DFT results

We ran HSE on intermetallic TiNb₂Ru₃ [P4/mmm, no. 123] and found that its atomic volume is 15.1 A^3/atom.
We ran r2SCAN-L on intermetallic Mg₄LaAg [P4/mmm, no. 123] and found that its atomic volume is 23.2 A^3/atom.
We ran r²SCAN on NbVN2 [Pmm2] (3 + 3 superlattice) and found that its atomic volume is 9.7 A^3/atom.
We ran r²SCAN on SrCaAu2 [Fm-3m] and found that its atomic volume is 25.6 A^3/atom.
When AuSCl [P-1] is calculated with r2SCAN+rVV10, the atomic volume is 23.5 A^3/atom.
When intermetallic BaScPd₂Ga₂ [P3̄m1, no. 164] is calculated with rev-vdW-DF2, the atomic volume is 22.2 A^3/atom.
When the manganese copper germanide Mn₂CuGe [P4/mmm, no. 123] is calculated with r²SCAN, the atomic volume is 13.1 A^3/atom.
When Zr₃SeS₅ [R3, no. 146] (-0.5% biaxial strain in the (0001) plane) is calculated with HSE06+D3, the atomic volume is 23.5 A^3/atom.
We ran GGA-PBEsol on YBS₃ [C2/m, no. 12] and found that its atomic volume is 17.5 A^3/atom.
When SnCu₂S₂Te [Imm2, no. 44] (at 12 GPa) is calculated with BEEF-vdW, the atomic volume is 20.4 A^3/atom.
When FeRh3Al2 [P4/mmm] (+3% uniaxial strain along [100]) is calculated with optPBE-vdW, the atomic volume is 13.7 A^3/atom.
We ran optB86b-vdW on Mg2Ti4CN [P-3m1] and found that its atomic volume is 14.9 A^3/atom.
We ran HSE on intermetallic Nb₆Cu₃Ag [Amm2, no. 38] and found that its atomic volume is 16.2 A^3/atom.
We ran GGA-PBEsol on ScWN3 [Pm] and found that its atomic volume is 13.4 A^3/atom.
We ran vdW-DF3-opt2 on the cobalt aluminum silicide Co₂Al₂Si [P3̄m1, no. 164] and found that its atomic volume is 12.8 A^3/atom.
When the barium tin sulfide Ba₃Sn₂S₇ [I4/mmm, no. 139] is calculated with r²SCAN, the atomic volume is 26.9 A^3/atom. As measured, Ba3Sn2S7 (P21/c) has a volume of 28.70 Å³/atom (diffraction).
We ran BEEF-vdW on ScTiP2 [R-3m] and found that its atomic volume is 16.9 A^3/atom.
We ran r2SCAN+rVV10 on Hf2IrSi2 [Immm] and found that its atomic volume is 16.1 A^3/atom.
We ran PET-OMat-S (machine-learned potential) on intermetallic TiW [Imma, no. 74] and found that its atomic volume is 16.4 A^3/atom.
When intermetallic LaAu₂Cd [Fm3̄m, no. 225] is calculated with r²SCAN, the atomic volume is 23.2 A^3/atom.
We ran SevenNet-l3i5 (machine-learned potential) on Ca₃SeC₃ [P6̄m2, no. 187] (-1.5% uniaxial strain along [0001]) and found that its atomic volume is 19.0 A^3/atom.
When the indium gallium selenide InGaSe₂ [Cm, no. 8] is calculated with GGA-PBEsol, the atomic volume is 25.7 A^3/atom.
We ran GGA-PBEsol on Rb2Na2MgZn3As4 [Fmm2] (at 3 GPa) and found that its atomic volume is 22.3 A^3/atom.
We ran r²SCAN on Fr2AgBiBr6 [Fm-3m] and found that its atomic volume is 36.9 A^3/atom.